How well do first-principles methods describe Cs2NaAlF6 (R-3m)?

### Volume
| source | value | notes |
|---|---|---|
| DFT-PBE | 17.36 Å³/atom | calculated |
| measured | 16.46 Å³/atom | diffraction |